Calculations on FeSi-type ruthenium monosilicide with PET-MAD-S 1.6 (machine-learned potential) yield a cell volume per atom of 13.1 A^3/atom. Calculations on Ag2Na2PF (P4mm) (at 10 GPa) with CHGNet 0.3.0 (machine-learned potential) yield a cell volume per atom of 15.3 A^3/atom. With GFN1-xTB (tight binding), we obtain for w-indium nitride a cell volume per atom of 17.4 A^3/atom. Experiment gives InN (P63mc) a volume of 15.39 Å³/atom (diffraction). Calculations on ordered Mg0.5Zn0.5O (Cmmm, orthorhombic) (-0.8% biaxial strain in the (001) plane) with vdW-DF-cx+U yield a cell volume per atom of 12.0 A^3/atom. Calculations on InGaAlSb3 (Cm, monoclinic) (started as Cm (form 1)) with DFT-LDA yield a cell volume per atom of 29.9 A^3/atom. Calculations on Sc4Rh3Pd6Ni3 (P-6m2, hexagonal) with GGA-PBE yield a cell volume per atom of 15.2 A^3/atom. With GGA-PBEsol, we obtain for HfTaTi2Si4 (Pmmm) (at 12 GPa) a cell volume per atom of 14.1 A^3/atom. Calculations on manganese selenide (Cmc21, orthorhombic) (-2% uniaxial strain along [010]) with MACE-MPA-0+D3(BJ) (machine-learned potential) yield a cell volume per atom of 25.2 A^3/atom. In the lab, unstrained MnSe (P63mc) shows a volume of 24.70 Å³/atom (diffraction). With GGA-PBEsol, we obtain for GaAlO3 (R3c, rhombohedral) (-1% uniaxial strain along [0001]) a cell volume per atom of 9.2 A^3/atom. With PET-OMAD-S (machine-learned potential), we obtain for CoPdSbAs (Pmm2, orthorhombic) a cell volume per atom of 16.7 A^3/atom. Calculations on monoclinic InSe (C2/m) (+1.5% biaxial strain in the (010) plane) with PBE+D3(BJ) yield a cell volume per atom of 26.4 A^3/atom. Calculations on Sb4GaVO10 (Cm, monoclinic) with PET-MAD-S 1.6 (machine-learned potential) yield a cell volume per atom of 14.7 A^3/atom. Calculations on ordered Ga0.5Al0.5As0.5Sb0.5 (P3m1, trigonal) with PET-MAD-S 1.6 (machine-learned potential) yield a cell volume per atom of 25.9 A^3/atom. Calculations on rock-salt LaP (Fm-3m) with GGA-PBE yield a cell volume per atom of 27.9 A^3/atom. When LaP (Fm-3m) is measured, the volume is 27.18 Å³/atom (diffraction). With PET-OMAD-S (machine-learned potential), we obtain for barium disilicide (P6/mmm, hexagonal) a cell volume per atom of 24.4 A^3/atom. Measurements on BaSi2 (P6/mmm) find a volume of 26.87 Å³/atom (diffraction). With CHGNet 0.3.0 (machine-learned potential), we obtain for ordered Sr0.5Ca0.5CuO2 (I4/mmm, tetragonal) (+0.5% biaxial strain in the (001) plane) a cell volume per atom of 12.9 A^3/atom. Calculations on TaWO5 (Amm2, orthorhombic) (+1.5% biaxial strain in the (100) plane) with PET-OMAD-S (machine-learned potential) yield a cell volume per atom of 13.8 A^3/atom. Calculations on orthorhombic ZnSiN2 (Pna21) (+1% biaxial strain in the (001) plane) with GGA-PBEsol yield a cell volume per atom of 10.5 A^3/atom. Calculations on Pb2SnTiO6 (P4/mmm) with GGA-PBEsol yield a cell volume per atom of 12.8 A^3/atom. Calculations on NbW3 (Cmmm) (-1.5% biaxial strain in the (001) plane) with PW91 yield a cell volume per atom of 16.3 A^3/atom. Calculations on ordered Cd0.25Zn0.75S0.75Se0.25 (R3m, rhombohedral) with GGA-PBEsol yield a cell volume per atom of 21.3 A^3/atom. Calculations on Cd6S2Se3Te (P3m1, trigonal) with DFT-LDA yield a cell volume per atom of 26.9 A^3/atom. With GGA-PBEsol, we obtain for ordered MnSe0.5Te0.5 (P-6m2, hexagonal) a cell volume per atom of 19.6 A^3/atom. With GGA-PBE, we obtain for Sr2InSbN4 (C2/m, monoclinic) (+1.5% biaxial strain in the (001) plane) a cell volume per atom of 15.2 A^3/atom.